Computed values

We ran r2SCAN50+SOC on rhombohedral LaAlO3 (R-3c, rhombohedral) and found that its calculated E_g is 8.6 eV. As measured, it has a band gap of 5.6 eV (single crystal, optical measurement). We ran r²SCAN on Ca2V2O7 (P-1, triclinic) (+2% biaxial strain in the (001) plane, other dimensions held) and found that its lowest optical phonon frequency at Γ (imaginary shown as negative) is 61.79 cm-1, its relative permittivity ε_r (electronic contribution, averaged over directions) is 3.701 and its zero-frequency electronic refractive index (directional average) is 1.924. We ran DFT-LDA on Fe2Ni2In (R-3m, rhombohedral) (remark: doubtful: it includes the strain energy of another functional's geometry) and found that its ΔH_f is 0.1 eV/atom. When ordered Ge0.125Si0.875 (I-42m, tetragonal) (+2% biaxial strain in the (001) plane) is calculated with revTPSS, the cell volume per atom is 21 Å³ per atom.